DFT results

Crystal & Space group & Case & Functional & Remark & Result & expt. \\
\hline
S$_{2}$Sb$_{4}$Se$_{3}$Te & Cm & - & PBE+D3(BJ) & - & crystal density 5.809 g/cc; mean distance to the closest neighbouring atom 2.789 Å; cell length a 18.95 Å; cell length b 4.017 Å; cell parameter along the c axis 6.943 Å; conventional unit cell angle β 97.75 deg & - \\
BaAl4 & I4/mmm & (100) surface, 13.6 Å film & PBEsol & - & specific surface energy 0.88 J/m² & - \\
InGaN2 & P3m1 & (11-20) surface, 5.0 Å film & PBE+D3(BJ) & - & E$_{vac}$ − E$_{VBM}$ 5.28 eV & - \\
CoPd & P-3m1 & (10-10) surface, 9.1 Å film & PBE+rVV10L & - & work function 5.05 eV & - \\
β-TaNO & P21/c & (001) surface, 10.3 Å film & SCAN & doubtful: it includes the strain energy of another functional's geometry & specific surface energy 1.81 J/m² & - \\
O$_{6}$Sr$_{2}$TiZr & Fm-3m & - & r2SCAN & doubtful: it includes the strain energy of another functional's geometry & enthalpy of mixing ΔH$_{mix}$ from the Pm-3m end members SrTiO$_{3}$ and SrZrO$_{3}$ 0.601 meV per atom & - \\
ClCu$_{3}$S$_{3}$Te & R3m & Br substituting for Cl, 1 of 4 replaced & PBEsol & - & ΔE$_{sub}$ 0.31 eV & - \\
Al$_{5}$InN$_{6}$ & P3m1 & Zn substituting for Al (site 1 of 5), 1 of 20 replaced & PBEsol & - & ΔE$_{sub}$ 4.22 eV & - \\
In$_{2}$Sr & Cmcm & - & PBE & - & density of states N(E) averaged over approximately E$_{F}$ ± 0.4 eV 0.193 states/eV per atom & - \\
rocksalt hafnium monocarbide & Fm-3m & (001) surface plane, 4.6 Å thick & PBEsol & - & work function 3.09 eV & HfC (Fm-3m): work function = 4.63 eV \\
rutile titania & - & neutral interstitial F, 24-atom supercell & LDA & - & theoretical largest E$_{g}$ near the Fermi energy 0.829 eV; theoretical E$_{LUMO}$ − E$_{HOMO}$ 0.829 eV & undoped TiO2 (rutile, P42/mnm): band gap = 3.0 eV (bulk) \\
theta-aluminium oxide & - & (100) surface plane, 5.8 Å thick & PBE & - & theoretical minimum vertical band gap 4.181 eV & bulk Al2O3 (corundum, R-3c): band gap = 9.1 eV (300 K, normal-incidence specular reflectance) \\
BiNa & - & thin film exposing the (110) face, roughly 12 Å in thickness, a {100} face of the cubic parent, outermost sodium substituted with cadmium & WC & doubtful & density of states N(E) averaged over approximately E$_{F}$ ± 0.2 eV 0.350 states/eV per atom & - \\
AgAl$_{3}$ & C2/m & (010) surface plane, 7.4 Å thick & PBE & - & specific surface energy 0.82 J/m² & - \\
TiMg & Pm-3m & (110) surface, 9.4 Å film & PBE & doubtful: it includes the strain energy of another functional's geometry & specific surface energy 1.11 J/m² & - \\
lanthanum zirconium oxide & Fd-3m & - & PW91 & doubtful: it includes the strain energy of another functional's geometry & E$_{form}$ -3.63 eV atom⁻¹ & formation enthalpy = -4102 kJ/mol (powder, 298 K, high-temperature oxide melt drop solution calorimetry) \\